Calculated properties

Formula & Symmetry & System & Theory & Remark & Result & observed \\
\hline
MoPt$_{2}$ & Immm & (110) facet, 6.8 Å film & DFT-HSE06 & doubtful: it includes the strain energy of another functional's geometry & surface energy σ 2.24 J m⁻² & - \\
ZrSe$_{2}$ (zirconium diselenide) & Pca2$_{1}$ & (100) facet, 6.7 Å film & DFT-r2SCAN & - & EA 3.35 eV & ZrSe2 (P-3m1): electron affinity = 5.02 eV ((001) face, photoemission threshold minus known band gap) \\